formula; symmetry; case; method; remark; result; expt.
Al3CoCuNi(110); P4mm, No. 99; thickness t = 8.1 Å; HSE06 hybrid DFT; doubtful; WF 4.78 eV; -
Au4Ga2Mg2Sr3; P-3m1, No. 164; -; optB88-vdW; -; near-Fermi-level density of states (DOS, window half-width ≈ 0.4 eV) 0.520 states/eV per atom; -
Ba2LaO6Ru; Fm-3m, No. 225; -; HSE06 hybrid DFT; not the ground state; calculated band gap Eg 2.21 eV; -
As2STe2; R-3m, No. 166; two-dimensional (2D) nanosheet, 1 ML; HSE06+D3; -; calculated band gap Eg 1.40 eV; -
C6Mn23; Fm-3m, No. 225; Ti_Mn (12-fold site), 1 out of 23; r2SCAN meta-GGA; doubtful; "near-Fermi-level density of states (DOS, window half-width ≈ 0.4 eV) 0.760 states/eV per atom; degree of spin polarisation around EF 12.90 %; net spin magnetization integrated over the cell 29.21 Bohr magnetons; highest spin magnetic moment among all atomic sites 3.481 Bohr magnetons"; -
Ba4PSn(101); P4/mmm, No. 123; thickness t = 9.1 Å; r2SCAN meta-GGA; -; near-Fermi-level density of states (DOS, window half-width ≈ 0.2 eV) 0.491 states/eV per atom; -
Mo3S7SeTa; P3m1, No. 156; Br_S (site 3 of 7), 1 out of 28; r2SCAN+D3(BJ); -; near-Fermi-level density of states (DOS, window half-width ≈ 0.4 eV) 0.119 states/eV per atom; -
BaRh2Si9; P-1, No. 2; v_Rh⁰ (site 2 of 2), 48-atom simulation cell, with respect to the elemental phases; DFT-LDA; doubtful: it includes the strain energy of another functional's geometry; defect formation enthalpy ΔHf 4.65 eV; -
LaScZn4; F-43m, No. 216; v_Zn⁰, calculated in a cell of 24 atoms; r2SCAN+SOC; -; near-Fermi-level density of states (DOS, window half-width ≈ 0.4 eV) 0.642 states/eV per atom; -
Hf2IrMn; P4/mmm, No. 123; -; r2SCAN meta-GGA; -; "lattice constant a 3.197 Å; c 6.412 Å; D_calc 15.31 g/cm3; avg. NN distance rNN 2.748 Å; shortest interatomic distance d_min 2.724 Å"; -
SrZnO2 (strontium zinc oxide); Pna2_1, No. 33; -; vdW-DF-cx; doubtful; hole effective mass (harmonic mean over directions) 4.828 mₑ; -
MoNb6; C2/m, No. 12; -; r2SCAN meta-GGA; -; calculated band gap Eg 0.00 eV; -
Au2Ca2Cu; Immm, No. 71; -; AM05; doubtful: it relaxed to a cell whose proportions differ from the given one's by over 8%; K0 65 GPa; -
AlGaNi2Rh2Ti2; P-4m2, No. 115; Al_Ga⁰, 32-atom simulation cell, with respect to the elemental phases; DFT (PBEsol); -; defect formation enthalpy ΔHf -0.40 eV; -
Li6Ac2As3P; Cm; -; r2SCAN meta-GGA; -; formation energy from the elements -1.15 eV atom⁻¹; -
Mn3Rb2Se4; Ibam, No. 72; -; HLE16; not the ground state; highest spin magnetic moment among all atomic sites 4.561 Bohr magnetons; -
MoSnTe4; P-6m2, No. 187; v_Sn⁰, calculated in a cell of 24 atoms; r2SCAN+rVV10; -; "average outward movement of the atoms coordinating the defect site -0.281 Å; maximum host-atom displacement Δr_max 0.404 Å"; -
W2Ru4IrPt; Amm2; -; rev-vdW-DF2; -; formation energy from the elements -0.24 eV atom⁻¹; -
AgDySi(10-10); P-62m, No. 189; thickness t = 6.0 Å; DFT (PBEsol); -; "degree of spin polarisation around EF -83.45 %; highest spin magnetic moment among all atomic sites 4.769 Bohr magnetons"; -
Al2RhRu2Ta; P4mm, No. 99; v_Ta⁰ (8-fold site), calculated in a cell of 48 atoms; r2SCAN meta-GGA; -; "average outward movement of the atoms coordinating the defect site -0.026 Å; maximum host-atom displacement Δr_max 0.129 Å"; -
CuInTe2 (copper indium telluride); I-42d, No. 122; Si_In, 1 out of 8; DFT (PBEsol); -; substitution energy E_sub 1.52 eV; -
C2Hf4N3Nb; I4mm, No. 107; -; PET-OMAD-S (machine-learned potential); -; formation energy from the elements -1.52 eV atom⁻¹; -
As4Ga5N; Imm2, No. 44; v_Ga⁰ (next to 1 N), calculated in a cell of 30 atoms; r2SCAN meta-GGA; doubtful: the result may have an error that comes from the set-up or the analysis; average outward movement of the atoms coordinating the defect site 0.281 Å; -
tetragonal strontium stannate; -; -; r2SCAN meta-GGA; -; V/N 13.3 Å3/atom; SrSnO3 (Pnma): volume = 13.13 Å³/atom (diffraction)
Cu3Au-type InNi3(311); -; thickness t = 4.4 Å; HSE06 hybrid DFT; doubtful: it includes the strain energy of another functional's geometry; E_surf 1.30 J m-2; -
Ca3Ir2Ga; R-3c; neutral Ir vacancy, 24-atom cell; TM; -; near-Fermi-level density of states (DOS, window half-width ≈ 0.4 eV) 0.549 states/eV per atom; -
AgPd2Sn(110); Fm-3m, No. 225; thickness t = 4.5 Å; HSE06 hybrid DFT; -; calculated band gap Eg 0.00 eV; -
AgCuW; -; thin film exposing the (100) face, ~11 Å thick, outermost Ag replaced by Au; HSE06 hybrid DFT; -; near-Fermi-level density of states (DOS, window half-width ≈ 0.2 eV) 0.430 states/eV per atom; -
AsBiSb2Sc4; P2/m, No. 10; Bi_Sc⁰ (next to 1 As, 2 Bi and 3 Sb), 32-atom simulation cell, with respect to the elemental phases; r2SCAN meta-GGA; -; defect formation enthalpy ΔHf 3.65 eV; -
Cu2Rh2Zn3(0001); R-3m, No. 166; thickness t = 6.0 Å; HSE06 hybrid DFT; -; WF 4.45 eV; -
K2IrF6 (potassium hexafluoroiridate(IV)); P-3m1, No. 164; -; DFT-LDA; -; highest spin magnetic moment among all atomic sites 0.644 Bohr magnetons; -
GaNaSi(11-20); P6_3/mmc, No. 194; thickness t = 6.1 Å; HSE06 hybrid DFT; doubtful: so small a gap may close between the k-points; calculated band gap Eg 0.05 eV; -